r2SCAN predicts that Zr₃IrCu₂Al₃ intermetallic [P-62m] (at 12 GPa) has an average volume per atom of 16 Å³/atom.
r²SCAN+SOC predicts that copper selenide (Cu₃Se₂) [R32] has a density of states within about 0.2 eV of the Fermi energy of 0.853 states/eV per atom.
r2SCAN gives TaNb₄Ru₅ intermetallic [P2/m] (+1.6% uniaxial strain along [001]) an average volume per atom of 16 Å³/atom.
r2SCAN gives Sr3MoO6 [C2/m] an a-axis length of 10.09 angstrom, a lattice parameter b of 5.898 angstrom, a c of 5.994 angstrom, a mass density of 5.076 g/cm3, a mean NN distance of 2.096 angstrom and a β (conventional cell) of 123.5 °.
r2SCAN gives barium bismuth arsenide (Ba₃BiAs₄) [Immm] (+2.25% uniaxial strain along [001]) a maximum distance from As to its first-shell neighbors of 2.445 angstrom and a mean strain normal to the load axis of -0.658 %.
MACE-MPA-0 (machine-learned potential) predicts that uranium cobalt silicide (UCo₅Si₃) [P4/mmm] (+1.5% biaxial strain in the (001) plane) has an average volume per atom of 13 Å³/atom.
HISS predicts that uranium oxide (U₃O₈) [Cmmm] (+2.25% biaxial strain in the (010) plane) has a net magnetic moment μ of 0.2 μB per atom.
PBEsol predicts that La4Zn2Mg [R-3m] has an average volume per atom of 28 Å³/atom.
r²SCAN+rVV10 gives calcium iron niobium oxide (Ca₃FeNb₂O₉) [P-3m1] a calculated VBM–CBM gap of 0.0 eV.
PET-MAD-S 1.6 (machine-learned potential) gives MgLi₂SiS₄ [I-42m] (remark: without LO-TO splitting) a highest phonon wavenumber at q = 0 (without LO–TO splitting) of 518 cm-1.
SevenNet-l3i5 (machine-learned potential) gives hafnium palladium phosphide (Hf₂PdP) [Cmcm] (remark: without LO-TO splitting) a highest phonon wavenumber at q = 0 (without LO–TO splitting) of 393 cm-1.
r2SCAN predicts that BaLa5Se8 [I-4] has a density of states within about 0.4 eV of the Fermi energy of 0.676 states/eV per atom, a Hill shear modulus of 29.02 GPa, a Young's modulus (Voigt–Reuss–Hill average) of 75.11 GPa, a C11 of 107.1 GPa, a C12 of 38.37 GPa and a C13 of 36.41 GPa.
r2SCAN gives HfIr₆Sn intermetallic [Cmmm] (P4/mmm order) an average volume per atom of 15 Å³/atom.
HSE06@PBE predicts that C₆NH₆Br₃ [P2₁/m] (-2% biaxial strain in the (001) plane) has a calculated VBM–CBM gap of 4.4 eV.
PBEsol predicts that Ti₃Fe₃CN₅ [P3m1] has an average volume per atom of 9 Å³/atom.
PBEsol gives Ba₃CaGe₂O₉ [P-3m1] a density of states within about 0.4 eV of the Fermi energy of 0.720 states/eV per atom.
r2SCAN gives CaMg5As4 [P-3m1] an average volume per atom of 22 Å³/atom.
HSE06 gives lithium barium tin oxide (Li₂BaSnO₄) [I-42m] a calculated VBM–CBM gap of 4.4 eV.
PBEsol gives Mn₂Fe₃Co₅ intermetallic [P4/mmm] a minimum optical phonon frequency ω_min at the Γ point (imaginary modes negative) of 78.56 cm-1.
vdW-DF3-opt2 gives Ti₅Ru₆Al intermetallic [Immm] a calculated VBM–CBM gap of 0.0 eV.
AM05 predicts that tantalum molybdenum oxide (TaMoO₅) [P4/nmm] has a density of states within about 0.4 eV of the Fermi energy of 0.352 states/eV per atom.
PBEsol gives vanadium hafnium sulfide (VHfS₄) [I-4] (no spin) a density of states within about 0.4 eV of the Fermi energy of 0.877 states/eV per atom and an energy difference E − E_FM (reference initialized as FM) of 88.12 meV per V atom.
r2SCAN predicts that Ca₂CoNi₃ intermetallic [C2/m] (+3.6% uniaxial strain along [010]) has a net magnetic moment μ of 0.0 μB per atom.
r2SCAN predicts that Ag₆Si₂O₇ [P2/c] has an average volume per atom of 13 Å³/atom. Experimentally, it has a volume of 13.57 Å³/atom (diffraction).
PBEsol+DMFT predicts that MnCuCo₄Sn₂ intermetallic [P4/mmm] (-0.75% biaxial strain in the (001) plane) has a largest paramagnetic-state d-shell local moment at long times of 3.252 μB and a maximum equal-time d-shell moment of 3.463 μB.
PBEsol predicts that Ag₄Zn₂Si₂SeSTe₆ [P1] (on the lattice of Ag4Cd2Si2SeSTe6) has a mean NN distance of 2.503 angstrom and an average nearest-neighbor distance at the 4-coordinate Zn site of 2.676 angstrom.
r2SCAN predicts that tantalum vanadium tungsten carbide (TaVW₂C₃) [R3m] has an average volume per atom of 11 Å³/atom.
HSE06+D3 gives Bi₃S₃O₂ [I4/mmm] (at 1 GPa) a calculated direct gap E_g,dir of 0.745 eV.
SevenNet-l3i5 (machine-learned potential) gives vanadium manganese antimonide (V₃Mn₃Sb₂) [R32] an average volume per atom of 15 Å³/atom.
PBEsol predicts that Mg6BiSbN [F-43m] (+3% biaxial strain in the (001) plane, other dimensions held) has a density of states within about 0.2 eV of the Fermi energy of 0.365 states/eV per atom, an E_strained − E_unstrained of 11.31 meV/atom and an average of the two in-plane principal stresses (tension taken as positive) of 2.924 GPa.
PBE0 gives MoPt₂Se₅Te [Cm] (-0.75% uniaxial strain along [010]) (remark: doubtful) a calculated direct gap E_g,dir of 1.041 eV.
HSE06 gives LaGa2 [P6/mmm] (+2% uniaxial strain along [1-100], other dimensions held) (remark: without LO-TO splitting) a highest phonon wavenumber at q = 0 (without LO–TO splitting) of 243 cm-1.